DFT results

Ge2 Nb1 Si2 Ti1 (space group C2), +0.5% strain applied along the [100] axis by PET-MAD-S 1.6 (machine-learned potential) -> volume per atom 15.1 Å³ per atom
ordered In0.5Ga0.5P0.5As0.5 (space group Cm), +0.75% strain applied along the [010] axis by PET-OMAD-S (machine-learned potential) -> volume per atom 24.0 Å³ per atom
ordered Ge0.75Si0.25O2 (space group Cmmm) by rigid-ion Morse (force field) -> volume per atom 9.1 Å³ per atom
C3 Si5 (space group Amm2) by PET-MAD-S 1.6 (machine-learned potential) (remark: doubtful: it relaxed to a cell whose proportions differ from the given one's by over 8%) -> volume per atom 12.5 Å³ per atom
ordered Sc0.5Al0.5N (space group P3m1) by PBEsol -> volume per atom 12.2 Å³ per atom
As2 Ga3 Sb1 (space group P3m1) by PET-OMat-S (machine-learned potential) -> volume per atom 25.9 Å³ per atom
potassium sodium tungsten fluoride K2NaWF6 (space group Fm-3m) by PBE -> volume per atom 16.2 Å³ per atom
CsLiZnF4 (space group P4/mmm), at 2 GPa by PBE -> volume per atom 16.3 Å³ per atom
Al1 As2 Ga2 Sb1 (space group P3m1), biaxially strained by +2% in the (10-10) plane by PET-MAD-S 1.6 (machine-learned potential) -> volume per atom 25.5 Å³ per atom
cuprite cuprous oxide, biaxially strained by -1.2% in the (001) plane by PBEsol+D3(BJ) -> volume per atom 12.3 Å³ per atom [experiment: unstrained Cu2O (Pn-3m): volume = 12.96 Å³/atom (diffraction)]
magnesium chromium molybdenum oxide Mg2CrMoO8 (space group Amm2), -1.5% strain applied along the [100] axis by PET-OMat-S (machine-learned potential) -> volume per atom 13.0 Å³ per atom
PbSnSTe (space group R3m), +2.4% biaxial strain in the (11-20) plane by PET-OMat-S (machine-learned potential) -> volume per atom 30.9 Å³ per atom
ordered Ge0.5Si0.5O2 (space group P321), biaxially strained by -2.4% in the (0001) plane by CHGNet 0.3.0 (machine-learned potential) -> volume per atom 16.4 Å³ per atom
ordered SnReS3.5Se0.5 (space group P3m1), biaxially strained by -1% in the (0001) plane by PBE+D3(BJ) -> volume per atom 19.7 Å³ per atom
rhombohedral aluminum carbide, biaxially strained by +3% in the (0001) plane by PET-OMat-S+D3(BJ) (machine-learned potential) -> volume per atom 12.0 Å³ per atom [experiment: unstrained Al4C3 (R-3m): volume = 11.42 Å³/atom (diffraction)]
ordered Hg0.5Zn0.5S0.5Se0.5 (space group R3m), biaxially strained by -1.5% in the (0001) plane by PBEsol -> volume per atom 23.4 Å³ per atom